We ran HSEsol on CsMg4P3 (P4/mmm) and found that its cell volume per atom is 24.5 A^3/atom.

We ran r²SCAN+U on Mn(PF6)F (Imma) and found that its cell volume per atom is 13.9 A^3/atom.

When Li2CdSiS4 (Pna21) is calculated with HSEsol, the cell volume per atom is 20.3 A^3/atom.

We ran r2SCAN meta-GGA on MnCoSi4 (P4/mmm) and found that its cell volume per atom is 12.4 A^3/atom.

When K3NiO2 (P4/mmm) is calculated with r2SCAN meta-GGA, the cell volume per atom is 23.5 A^3/atom. When K3NiO2 (P41212) is measured, the volume is 21.34 Å³/atom (diffraction).

When Cs2CdTe2 (Cmc21) is calculated with DFT (PBE), the cell volume per atom is 46.6 A^3/atom.

We ran r2SCAN meta-GGA on Hf3Ti2Ni4Ir11 (P4/mmm) and found that its cell volume per atom is 14.2 A^3/atom.

When Ac3Pt5Si (P-62m) is calculated with r2SCAN meta-GGA, the cell volume per atom is 24.2 A^3/atom.

We ran r2SCAN meta-GGA on PaO2F (Fm-3m) and found that its cell volume per atom is 10.3 A^3/atom.

When YFeS2 (I4122) is calculated with r2SCAN meta-GGA, the cell volume per atom is 20.7 A^3/atom.

When Hg4SO4 (Fddd) (non-spin-polarized) is calculated with r2SCAN meta-GGA, the cell volume per atom is 19.9 A^3/atom.

We ran HSE06 hybrid DFT on NaAgP2S6 (C2) and found that its cell volume per atom is 24.1 A^3/atom.

When Ba3Sb2 (P-3m1) is calculated with r²SCAN+rVV10, the cell volume per atom is 44.0 A^3/atom.

We ran r2SCAN meta-GGA on ThCoRuB2 (C2/c) and found that its cell volume per atom is 13.7 A^3/atom.

When Pd2CuGa6 (P-3m1) is calculated with r2SCAN meta-GGA, the cell volume per atom is 16.8 A^3/atom.

We ran r²SCAN+U on MnH2P2O5 (C2) and found that its cell volume per atom is 15.8 A^3/atom.